Computed values

formula & space group & system & method & remark & result & observed \\
\hline
monoclinic strontium sulfide (SrS$_{2}$) & C2/c, monoclinic & neutral Sr monovacancy (VSr), 24-atom cell & HSE & doubtful: the moment doesn't fit the electron count, so bands are partly filled on this k-mesh & calculated largest gap near E$_{F}$ 1.776 eV; calculated occupied-unoccupied gap 0.000 eV; net spin magnetic moment per cell 1.252 μB; largest on-site spin moment 0.151 μB & SrS2 (C2/c): band gap = 2.47 eV (nanostructure, diffuse reflectance) \\
hexagonal RbCdCO$_{3}$F & P-6c2, hexagonal & Cs substitutional on Rb (CsRb), 1 in 6 & GGA-PBEsol & - & calculated largest gap near E$_{F}$ 3.167 eV; calculated occupied-unoccupied gap 3.167 eV & undoped RbCdCO3F (P-6c2): band gap = 5.05 eV (powder, 295 K, UV-vis diffuse reflectance) \\
trigonal ordered In$_{0.5}$Al$_{0.5}$As$_{0.25}$Sb$_{0.75}$ & P3m1, trigonal & - & HSE & - & calculated largest gap near E$_{F}$ 0.380 eV; calculated occupied-unoccupied gap 0.380 eV & - \\
triclinic scandium zinc vanadium oxide (Sc$_{2}$ZnVO$_{6}$) & P1, triclinic & - & HSE & doubtful & calculated largest gap near E$_{F}$ 2.856 eV & - \\
RbBe4As3 & P4/mmm & neutral Be-on-As antisite (8-fold site), 64-atom cell & HSE & - & calculated largest gap near E$_{F}$ 0.693 eV; calculated occupied-unoccupied gap 0.000 eV & - \\
wolframite-type InVO$_{4}$ & P2/c, monoclinic & P substitutional on O (P$_{\mathrm{O}}$) (2-fold site), 6.25% P & HISS & doubtful & calculated largest gap near E$_{F}$ 2.372 eV & - \\
NaGaGeO4 & I-4 & neutral Ge vacancy, 35-atom cell & HSE & - & calculated largest gap near E$_{F}$ 3.302 eV; calculated occupied-unoccupied gap 3.302 eV; net spin magnetic moment per cell 4 μB; largest on-site spin moment 0.832 μB & - \\
tetragonal bismuth tungsten oxide (Bi$_{2}$WO$_{6}$) & P4$_{2}$/mnm, tetragonal & - & HSE & - & calculated largest gap near E$_{F}$ 2.419 eV; calculated occupied-unoccupied gap 2.419 eV & - \\
monoclinic Pb$_{3}$S$_{2}$Se & Cm, monoclinic & - & HSE & - & calculated largest gap near E$_{F}$ 0.914 eV; calculated occupied-unoccupied gap 0.914 eV & - \\
AlVO4 & Pnc2 & - & HLE16 & - & calculated largest gap near E$_{F}$ 1.786 eV; calculated occupied-unoccupied gap 1.786 eV & - \\
Mg2BiPO6 & Cmcm & Si substituting for Bi, 1 in 4 & HSE & - & calculated largest gap near E$_{F}$ 2.838 eV; calculated occupied-unoccupied gap 2.838 eV; net spin magnetic moment per cell 1 μB; largest on-site spin moment 0.180 μB & - \\
trigonal barium strontium tantalum oxide (Ba$_{3}$SrTa$_{2}$O$_{9}$) & P-3m1, trigonal & - & r²SCAN+rVV10 & - & calculated largest gap near E$_{F}$ 3.948 eV; calculated occupied-unoccupied gap 3.948 eV & - \\
hexagonal NaH$_{3}$PNO$_{3}$ & P6$_{3}$, hexagonal & Cd substitutional on Na (CdNa), 1 in 6 & HSE & - & calculated largest gap near E$_{F}$ 4.109 eV; calculated occupied-unoccupied gap 1.257 eV; net spin magnetic moment per cell 1 μB; largest on-site spin moment 0.405 μB & - \\
orthorhombic barium magnesium fluoride (BaMgF$_{4}$) & Cmc2$_{1}$, orthorhombic & Cu substitutional on Mg (CuMg), 1 in 4 & vdW-DF-C09 & doubtful & calculated largest gap near E$_{F}$ 4.206 eV & undoped BaMgF4 (Cmc21): optical gap = 9.5 eV (absorption onset from transmission and excitation spectra) \\
monoclinic SrAuSbTe$_{3}$ & P2$_{1}$/m, monoclinic & Ge substitutional on Sb (GeSb), 1 in 4 & optB88-vdW & - & calculated largest gap near E$_{F}$ 0.387 eV; calculated occupied-unoccupied gap 0.000 eV & - \\
delafossite YCuO$_{2}$ & R-3m, rhombohedral & Ga substitutional on Cu (GaCu), 1 in 13 & HSE & - & calculated largest gap near E$_{F}$ 2.106 eV; calculated occupied-unoccupied gap 2.106 eV & undoped YCuO2 (phase not stated): optical gap = 3.5 eV \\
weberite-type MgAg$_{2}$GaF$_{7}$ & - & - & HSE & - & calculated largest gap near E$_{F}$ 3.873 eV; calculated occupied-unoccupied gap 3.873 eV & - \\
2H-WS$_{2}$ & P6$_{3}$/mmc, hexagonal & - & LDA & - & calculated largest gap near E$_{F}$ 0.928 eV; calculated occupied-unoccupied gap 0.928 eV & band gap = 1.35 eV (2H) \\
monoclinic Mg$_{3}$Y$_{2}$Si$_{3}$N$_{8}$ & Pm, monoclinic & neutral interstitial Y (Y$_{\mathrm{i}}$), 32-atom cell & HSE & doubtful & calculated largest gap near E$_{F}$ 1.008 eV & - \\
Sc3GaAl2N6 & Pm & - & DD-r²SCANH & - & calculated largest gap near E$_{F}$ 2.265 eV; calculated occupied-unoccupied gap 2.265 eV & - \\
cubic sodium barium mercury antimonide (NaBaHgSb) & F-43m, cubic & - & DD-PBE0 & - & calculated largest gap near E$_{F}$ 0.968 eV; calculated occupied-unoccupied gap 0.968 eV & - \\
pyrochlore La$_{2}$Zr$_{2}$O$_{7}$ & - & Fe substitutional on Zr (FeZr), 1 in 8 & HSE & - & calculated largest gap near E$_{F}$ 1.365 eV; calculated occupied-unoccupied gap 1.365 eV; net spin magnetic moment per cell 4 μB; largest on-site spin moment 3.532 μB & - \\
monoclinic copper mercury fluoride (CuHgF$_{5}$) & C2/m, monoclinic & Zn substitutional on Cu (ZnCu), 1 in 4 & LDA & - & calculated largest gap near E$_{F}$ 1.367 eV; calculated occupied-unoccupied gap 0.000 eV & - \\
pyrochlore-type In$_{2}$Si$_{2}$O$_{7}$ & - & - & DD-PBE0 & - & calculated largest gap near E$_{F}$ 4.281 eV; calculated occupied-unoccupied gap 4.281 eV & - \\